Simulation summary

Formula	Space group	System	Theory	Result	observed
MnBiS2Cl	No. 62	-	HSE06	calculated least direct gap 2.89 eV	-
IrHfBa2O6	No. 225	-	r²SCAN	energy of formation -2.75 eV/atom	-
Ta2Mn4O9	No. 165	-	Meep, on r2SCAN+U with the gap of HSE06	wire-grid extinction ratio at 193 nm 20.9 dB; wire-grid transmittance at 193 nm 33 %	-
BaPd2Bi	Pmmn	-	r2SCAN+rVV10	volume 26.3 Å³/atom	-
Y2Te3 (yttrium(III) telluride)	No. 70	-	r2SCAN+D4	net moment 0.00 μB/atom	-
AlInZnO4	No. 63	-	r2SCAN, harmonic	top of the phonon spectrum by r2SCAN 865 cm⁻¹; lowest phonon among the waves that double the cell (negative if imaginary) by r2SCAN 67 cm⁻¹; ratio of the lowest phonon gap's upper edge to its lower (1 if there is no gap) by r2SCAN 1; root-mean-square displacement of In along one axis at 0 K by r2SCAN 0.0323 Å; mean frequency of In's vibrations by r2SCAN 176 cm⁻¹; mean force constant of In by r2SCAN 274 N/m	-
Zr6MnZn5	P4/mmm	wavelength: 555, thickness: 200	r2SCAN, from the optical spectrum	plasma energy of the free electrons 2.29 eV	-
Mg5Te4S	No. 119	-	HSEsol	static permittivity 7.3	-
Al3Ni2Sc5	No. 63	-	r²SCAN	density 3.68 g/cm³; energy above competing phases 82 meV/atom; cohesive energy 4.46 eV/atom; states at Fermi level 0.64 per eV per atom	-
cubic magnesium silicide	-	-	r2SCAN, from the elastic constants	longitudinal sound speed of a polycrystal 7.95 km/s; shear sound speed of a polycrystal 5.06 km/s; Debye temperature from the elastic constants 598 K	Debye temperature = 578 K (from elastic constants, from measured elastic constants)
CdZnSe2	Pna21	-	r2SCAN+rVV10	shear modulus 20 GPa; Young's modulus 55 GPa	-
Sr5As3O12F apatite	-	-	r2SCAN, without spin-orbit coupling, over all directions	mean electron mass 0.47 m_e	-
CoCu2O4	No. 227	-	r2SCAN+U	volume 10.0 Å³/atom	-
mcconnellite (cuprous chromite)	-	-	HSE06	highest vibration at Γ, without the longitudinal shift, in HSE06 714 cm⁻¹; strength of the strongest infrared line in HSE06 1616 km/mol per formula unit; strength per volume of all the infrared lines in HSE06 48.69 km/mol per Å³; share of the strongest infrared line in the strength of all, in HSE06 76 %; frequency of the strongest infrared line in HSE06 499 cm⁻¹	highest zone-centre phonon = 703 cm⁻¹ (3-layer polytype, powder, Raman)
chalcopyrite CuAlS2	I-42d	-	a thermal average over PBEsol's bands (fitted to HSE06's, with spin-orbit coupling)	holes' conductivity mass on HSE06's bands 1.255 mₑ	-
Ac2CaGe2	No. 127	-	r2SCAN+rVV10	density 6.98 g/cm³; energy above competing phases -14 meV/atom; cohesive energy 4.45 eV/atom; states at Fermi level 0.25 per eV per atom	-